At the HISS level, D019 Fe3Ga (remark: doubtful) shows a min. optical phonon freq. at Γ (imag. as negative) of -506.8 cm⁻¹.
According to r²SCAN, tetragonal Mo2AlRh (I4/mmm) has a mean density of states in a window of roughly ±0.2 eV centred on EF of 0.590 states/eV per atom, a mean Fermi velocity ⟨vF⟩ of 5.520 10⁵ m/s, an isotropically averaged Drude plasma energy of 6.278 eV, an intraband plasma energy for polarisation parallel to the basal plane of 6.549 eV, an unscreened plasma frequency along c of 5.698 eV and an orientationally averaged ρλ figure of merit of 8.428 10⁻¹⁶ Ω m².
At the r2SCAN+SOC level, monoclinic Pb4Sn2S2TeSe3 (C2) (remark: doubtful: it includes the strain energy of another functional's geometry) shows a formation enthalpy of -0.5 eV atom⁻¹.
At the r²SCAN level, trigonal AsP3 (P-3m1) (remark: doubtful: it includes the strain energy of another functional's geometry) shows an enthalpy of mixing ΔH_mix with respect to pure P-3m1 phosphorus and P-3m1 arsenic of 17.07 meV atom⁻¹.
At the MACE-MPA-0 (machine-learned potential) level, rhombohedral RbTaO3 (R-3) shows an elastic stiffness coefficient c44 of 19.35 GPa, a ν_VRH of 0.289, a speed of sound (longitudinal, polycrystalline) of 4.068 km/s, a vt (polycrystal) of 2.215 km/s and a Debye temperature from elastic wave velocities of 286.0 K.
At the HSE level, tetragonal Sc2Pt4Cu2B (I4/mmm) shows a mean density of states in a window of roughly ±0.2 eV centred on EF of 0.340 states/eV per atom.
According to GGA-PBEsol, rhombohedral Ca2RuZn3 (R-3m) has a mean density of states in a window of roughly ±0.4 eV centred on EF of 0.507 states/eV per atom.
According to rev-vdW-DF2, hexagonal GaSe (P63/mmc) (NiAs-type input structure) has a formation enthalpy of -0.4 eV atom⁻¹. In the lab, GaSe (P-6m2) shows a formation enthalpy of -159 kJ/mol (298 K).
According to r²SCAN, L12 Mn3Ge (Pm-3m) (-1.2% uniaxial strain along [001]) has a magnetization M of 2.3 μ_B/atom. Experimentally, unstrained Mn3Ge (D0_22, I4/mmm) has a saturation moment per atom of 0.23 μB (298 K, composition Mn3.4Ge).
According to MACE-MPA-0 (machine-learned potential), tetragonal Sc4RhIn (P4/mmm) has a min. optical phonon freq. at Γ (imag. as negative) of 63.93 cm⁻¹.
According to r²SCAN, tetragonal ordered Sc0.5In0.5N (I41/amd) (external pressure of 10 GPa) has a lattice constant a of 4.532 Å, a c-axis length of 9.008 Å, a volumetric mass density of 6.742 g/cm³, a nearest-neighbor distance averaged over all atoms of 2.217 Å, a shortest In–neighbor distance in the first coordination shell of 2.267 Å and a distance from indium to the furthest atom in its first coordination sphere of 2.304 Å.
According to TPSS, cubic Zr3Ag (Pm-3n) has a mean density of states in a window of roughly ±0.2 eV centred on EF of 1.325 states/eV per atom.
According to GGA-PBEsol, tetragonal AlBAs2 (P-4m2) (ε_biax = +1.5% in the (001) plane, all other strains zero) (remark: without LO-TO splitting) has a highest Γ-point phonon frequency of 603 cm⁻¹.
According to GAM, tetragonal BeCd2HgTe4 (I-42m) has a bulk modulus of 32 GPa.
At the r²SCAN level, Sr2Au4ZnGaIn2 (C222) shows a mean density of states in a window of roughly ±0.2 eV centred on EF of 0.442 states/eV per atom, a Voigt–Reuss–Hill shear modulus of 12.91 GPa, a polycrystalline Young's modulus (Hill) of 36.51 GPa, a ν_VRH of 0.414, a speed of sound (longitudinal, polycrystalline) of 3.037 km/s and a vt (polycrystal) of 1.166 km/s.
According to optPBE-vdW, MgZn3STe3 (Amm2) has a vt (polycrystal) of 1.989 km/s and a Debye temperature from elastic wave velocities of 216.7 K.
At the GW (G0W0 from r2SCAN) level, tetragonal InGa6P7 (I-4m2) (at the lattice parameters of InGa6As7) shows a theoretical E_gap of 1.5 eV.
According to HSE, trigonal TiCr2CN2 (P3m1) has a spin polarisation near the Fermi level of 84.02 % and a largest local magnetic moment (spin contribution) of 1.033 μ_B.
At the optPBE-vdW level, tetragonal Ca2HfS4 (I4/mmm) shows a formation enthalpy of -1.9 eV atom⁻¹.
According to HSEsol, tetragonal La2Pt (I4/mcm) (at the lattice parameters of La2Ni) has a theoretical E_gap of 0.0 eV.
According to GGA-PBEsol, orthorhombic Ti2Co2Ag (Immm) has a speed of sound (longitudinal, polycrystalline) of 5.135 km/s, a vt (polycrystal) of 2.017 km/s and a Debye temperature from elastic wave velocities of 283.1 K.
At the HSE level, InAl3Sb2As2 (Cm) shows a theoretical lowest direct band-gap energy E_dir of 0.596 eV and a hole effective mass mh* harmonically averaged over directions of 0.189 mₑ.
At the GGA-PBEsol level, tetragonal Fe7Ga (I4/mmm) ((110) plane strained biaxially by +3%) (remark: without LO-TO splitting) shows a highest Γ-point phonon frequency of 304 cm⁻¹.
According to PET-OMAD-S (machine-learned potential), monoclinic BaCaC4N4S4 (C2) (remark: without LO-TO splitting) has a highest Γ-point phonon frequency of 2055 cm⁻¹.
According to GGA-PBEsol, tetragonal Sr3Sc2Li2O5Se2 (I4/mmm) has a hole effective mass mh* harmonically averaged over directions of 0.769 mₑ, a Voigt–Reuss–Hill shear modulus of 48.47 GPa, a polycrystalline Young's modulus (Hill) of 120.5 GPa, an elastic stiffness coefficient c11 of 163.1 GPa and an elastic stiffness coefficient c12 of 79.30 GPa.
According to HSE, tetragonal Sc3In2Al (P4/mmm) has a min. optical phonon freq. at Γ (imag. as negative) of 73.71 cm⁻¹.
At the PET-OMAD-S (machine-learned potential) level, In3AuP4 (I-42m) (remark: doubtful: the cell is unstable against strain in DFT) shows a Voigt–Reuss–Hill shear modulus of 11.41 GPa, a polycrystalline Young's modulus (Hill) of 32.46 GPa, an elastic stiffness coefficient c11 of 76.85 GPa, an elastic stiffness coefficient c12 of 68.01 GPa, an elastic stiffness coefficient c13 of 64.95 GPa and an elastic stiffness coefficient c33 of 81.97 GPa.
At the optPBE-vdW level, cubic Na2Rh (Fm-3m) shows an atomic volume of 27 Å3/atom.
At the r2SCAN+SOC level, tetragonal AlPd2 (I4/mmm) (at the lattice parameters of AlAu2) shows a mean density of states in a window of roughly ±0.2 eV centred on EF of 0.413 states/eV per atom and a mean Fermi velocity ⟨vF⟩ of 7.400 10⁵ m/s.
According to vdW-DF2, trigonal HfZrS3Te (P3m1) has a formation enthalpy of -1.5 eV atom⁻¹.
At the GGA-PBEsol level, tetragonal SrPt3P (I4mm) (at the lattice parameters of CaPt3P) shows a mean density of states in a window of roughly ±0.2 eV centred on EF of 0.577 states/eV per atom, an isotropically averaged Drude plasma energy of 3.940 eV, an intraband plasma energy for polarisation parallel to the basal plane of 3.381 eV, an unscreened plasma frequency along c of 4.869 eV, an orientationally averaged ρλ figure of merit of 12.82 10⁻¹⁶ Ω m² and a product of resistivity and electron mean free path in the ab plane of 18.41 10⁻¹⁶ Ω m².
At the r²SCAN level, tetragonal TiRuRh2 (P4/mmm) shows a product of resistivity and electron mean free path in the ab plane of 6.143 10⁻¹⁶ Ω m² and a c-axis resistivity–mean free path product of 5.459 10⁻¹⁶ Ω m².